1. Cd2SeTe (space group P3m1), (11-20) surface, 6.7 Å film: r²SCAN calculated smallest direct gap 2.091 eV
2. CoPt2NiSi4 (space group Pm, #6), neutral cobalt-on-platinum antisite (Co_Pt) (next to 2 Co, 2 Pt and 6 Si), 32-atom cell, chemical potentials of the pure elements: r²SCAN formation energy 0.68 eV
3. NiAuSn2 (space group P-3m1, #164), (11-20) face, 4.2 Å thin film: r²SCAN work function 4.40 eV
4. Ba2NbTiO6 (space group P4/mmm, #123), neutral oxygen-site vacancy (V_O) (next to 2 Nb), 30-atom cell, chemical potentials of the pure elements: PBEsol formation energy 6.55 eV
5. MnRh2O4 (space group I41/amd, #141): r²SCAN largest spin moment on one atom 4.377 μB
6. TiSnS2Se2 (space group P2/m, #10), two-dimensional (2D) nanosheet, 1-layer: LDA (VWN) (remark: doubtful: it includes the strain energy of another functional's geometry) cleavage energy 0.24 J/m2
7. ZrTaC2 (space group R-3m, #166), (10-10) face, 5.6 Å thin film: PBE (remark: doubtful: it includes the strain energy of another functional's geometry) surface energy 3.60 J/m2
8. Ga2PAs (space group P3m1), (11-20) surface, 7.8 Å film: LDA (remark: doubtful: it includes the strain energy of another functional's geometry) surface energy 0.76 J/m2
9. rutile TiO2 (space group P42/mnm), (001) surface, 4.4 Å film: PBEsol electron affinity 4.00 eV [experimental value: TiO2 (rutile, P42/mnm): electron affinity = 4 eV (single crystal, vacuum-reduced n-type, derived using Au work function 4.9 eV, Au Schottky barrier height)]
10. W2MoSi6 (space group C222, #21), niobium replacing molybdenum (Nb_Mo), on 1 of 4 sublattice sites: revTPSS (remark: doubtful: it includes the strain energy of another functional's geometry) substitution energy -0.24 eV
11. Ga2AsBi (space group P3m1, #156): PBE (remark: doubtful) shear modulus (Hill average) 20.35 GPa, Young's modulus (Hill average) 53.09 GPa, elastic constant C11 70.70 GPa, elastic constant C12 41.72 GPa, elastic constant C13 20.22 GPa, elastic constant C33 101.9 GPa
12. Li3Ga2 (space group R-3m, #166), (0001) face, 9.2 Å thin film: PBE density of states within about 0.2 eV of the Fermi level 0.471 states/eV per atom
13. tetragonal SrHfO3 (space group I4/mcm), Bi substituting for Sr, 1 in 8: r²SCAN calculated widest gap near the Fermi level 3.162 eV, calculated gap between filled and empty levels 0.000 eV [experimental value: undoped SrHfO3 (cubic perovskite, Pm-3m): band gap = 6.1 eV]
14. Nb2W2Mo (space group C2/m, #12), (100) face, 19.7 Å thin film: PBE mean distance to the nearest neighbour 2.696 Å, distance between the film's outermost nuclei 18.00 Å, shortest distance between two atoms 2.541 Å
15. TiPdSi2 (space group P21/m, #11), (010) face, 7.0 Å thin film: rev-vdW-DF2 (remark: doubtful: it includes the strain energy of another functional's geometry) surface energy 1.58 J/m2
16. FeB-type titanium monosilicide, (100) face, 12.9 Å thin film: PBEsol density of states within about 0.2 eV of the Fermi level 0.536 states/eV per atom
17. Pb5Se4Te (space group C2/m, #12), (110) face, 8.2 Å thin film: r²SCAN calculated smallest direct gap 1.227 eV
18. Cd5S2Se2Te (space group I-4m2, #119): Stillinger-Weber (force field) elastic constant C44 35.45 GPa, Poisson's ratio (Hill average) 0.259, longitudinal speed of sound in a polycrystal 4.138 km/s, transverse speed of sound in a polycrystal 2.359 km/s, elastic Debye temperature 258.1 K
19. GeSi5 (space group P3m1, #156), phosphorus replacing germanium (P_Ge) (site 2 of 2), on 1 of 6 sublattice sites: AM05 calculated widest gap near the Fermi level 0.253 eV, calculated gap between filled and empty levels 0.000 eV
20. PtCuAl4 (space group I422): LDA formation energy -0.47 eV/atom
21. CrTiHfN3 (space group I4mm, #107), (110) face, 6.5 Å thin film: PBEsol density of states within about 0.2 eV of the Fermi level 0.278 states/eV per atom, spin polarisation near the Fermi level 5.17 %, largest spin moment on one atom 2.363 μB
22. PbSnSTe (space group Pmmn, #59), (100) face, 6.5 Å thin film: PBEsol work function 4.10 eV
23. tetragonal strontium magnesium tungstate, (100) face, 11.1 Å thin film: PBEsol electron affinity 3.59 eV
24. MnP-type platinum monosilicide, (001) face, 14.9 Å thin film: PBE surface energy 1.44 J/m2
25. manganese diboride (space group P6/mmm, #191), iron replacing manganese (Fe_Mn), on 1 of 8 sublattice sites: PBE (remark: not the ground state) density of states within about 0.4 eV of the Fermi level 0.406 states/eV per atom, spin polarisation near the Fermi level -4.44 %, net spin moment of the cell 14.19 μB, largest spin moment on one atom 1.851 μB
26. In3AlO6 (space group R3, #146), zinc replacing aluminum (Zn_Al), on 1 of 4 sublattice sites: MACE-MPA-0+D3(BJ) (machine-learned potential) substitution energy 4.73 eV
27. CuP2 (space group P21/c), Hg substituting for Cu, 1 in 8: PBEsol lattice constant a 5.843 Å, lattice constant b 4.834 Å, lattice constant c 7.454 Å, mean distance from the doped site to its 5 nearest neighbours 2.587 Å, change in volume per atom 3.521 %
28. PbCdSSe (space group P3m1), (11-20) surface, 8.1 Å film: HSE06@PBE ionization potential 5.87 eV
29. Ta2NbGe3Si3 (space group C2), (001) surface, 6.7 Å film: PBE work function 4.28 eV
30. iron palladium (space group P63/mmc, #194): r2SCAN+rVV10 density of states within about 0.2 eV of the Fermi level 0.920 states/eV per atom, mean Fermi velocity 3.615 10⁵ m/s, spin polarisation near the Fermi level -72.51 %, largest spin moment on one atom 3.097 μB [experimental value: FePd (P4/mmm): ordered moment = 3.01 μB (for Fe, extrapolated from room temperature to 0 K, by neutron diffraction)]
31. Co2Cu (space group P2/m, #10), (001) face, 12.1 Å thin film: PBE work function 4.89 eV
32. strontium aluminum niobate (space group P4/mmm, #123): PBE0@PBE calculated band gap 3.19 eV